First-principles data

We ran r2SCAN on AgRhF6 (P-1, no. 2) and found that its largest atomic moment is 0.69 μB and its magnetisation is 0.22 T.

When CeAsS (P4/nmm, no. 129) is calculated with PBE, the largest atomic moment is 0.64 μB, the magnetisation is 0.12 T, the size of the spin polarisation at Fermi level is 87 % and the lead of parallel spins over the best other order is 0.0 meV per magnetic atom.

When KCoMnF7 (C2/c, no. 15) is calculated with r²SCAN+U, the calculated band gap is 1.42 eV.

When CsTlNiF6 (F-43m, no. 216) is calculated with r²SCAN+U, the net magnetic moment is 0.00 μB/atom.

We ran r2SCAN on calcium molybdate (Cmcm, no. 63) and found that its bulk modulus is 44 GPa. Experimentally, CaMoO4 (powellite, I41/a) has a bulk modulus of 81 GPa (single crystal, 298 K, adiabatic).

We ran constrained RPA (on PBEsol's bands without spin) on alpha-Sr2CrO4 and found that its repulsion U in the frontier d bands by constrained RPA is 2.9 eV, its Hund's coupling J in the frontier d bands by constrained RPA is 0.38 eV, its ratio U/W of the frontier d bands by constrained RPA is 1.34 and its ratio of the cost of moving an electron between two ions to its orbitals' spread by hopping is 1.69.

When LiCaP (P63/mmc) is calculated with LAK, the net magnetic moment is 0.00 μB/atom.

When Ra3GeO5 (I4/mcm) (no spin) is calculated with r2SCAN, the formation energy is -2.61 eV/atom.

When sodium orthoantimonate (P2/c, no. 13) is calculated with PBE, the net magnetic moment is 0.00 μB/atom.

When Lu3O4Cl (Cmcm, no. 63) is calculated with r2SCAN, the volume is 14.4 Å³/atom.

When LaBe2H7 (C2/m, no. 12) is calculated with HSE06, the calculated band gap is 3.38 eV.

When sodium trichloride (P212121, no. 19) is calculated with r²SCAN with spin-orbit coupling, the inversion energy by r2SCAN (negative if inverted) is 3.08 eV.

When Lu2Pt3Si (P-1, no. 2) is calculated with r2SCAN, the volume is 18.4 Å³/atom.

We ran PBE on L12 YPt3 (Pm-3m) (compare: elements) and found that its volume in PBE is 17.52 Å³ per atom and its formation energy in PBE is -0.988 eV per atom. Measurements on it find a volume of 16.84 Å³/atom (diffraction) and a formation enthalpy of -347.6 kJ/mol (direct synthesis calorimetry).

We ran HSE06 on FeSbS (P21/c) and found that its calculated band gap is 1.32 eV.

We ran HSE06 on potassium molybdate(VI) (Fd-3m, no. 227) and found that its calculated least direct gap is 6.34 eV, its density is 3.18 g/cm³ and its energy above competing phases is 43 meV/atom. In the lab, K2MoO4 (monoclinic, C2/m) shows a density of 3.105 g/cm³ (X-ray powder diffraction).